Calculated properties

formula; space group; functional; result; experiment
hexagonal B₂Cl₃I₃; P6̄, #174; HSE06; computed least direct gap 3.82 eV; -
orthorhombic Sr₂Pb intermetallic; Pnma, #62; HSE06; computed least direct gap 0.28 eV; -
K3VO4; I-42m; HSE06; computed least direct gap 5.54 eV; -
monoclinic Bi₂ClI; C2/m, #12; HSE06; computed least direct gap 1.30 eV; -
orthorhombic potassium calcium cadmium phosphide K₂CaCdP₂; Ibam, #72; r²SCAN; computed least direct gap 1.77 eV; -
trigonal HF·H₂O; P3, #143; r2SCAN+rVV10; computed least direct gap 7.32 eV; -
monoclinic silver bismuth mercury iodide AgBiHgI₆; C2, #5; HSE06; computed least direct gap 2.11 eV; -
Cs2O; R-3m; HSE06; "computed least direct gap 2.19 eV; density 4.19 g/cm³; energy above competing phases -92 meV/atom"; smallest direct gap = 2.2 eV (powder, 4.2 K, optical absorption), density = 4.65 g/cm³
monoclinic AlBrI₂; C2/m, #12; r2SCAN+rVV10; computed least direct gap 3.68 eV; -
trigonal lanthanum zirconium tantalum oxide LaZrTaO₆; P321, #150; PBEsol; computed least direct gap 3.95 eV; -
PNS2; C2; HSE06; computed least direct gap 3.15 eV; -
orthorhombic CrPS; Pmn2₁, #31; r2SCAN+rVV10; computed least direct gap 0.77 eV; -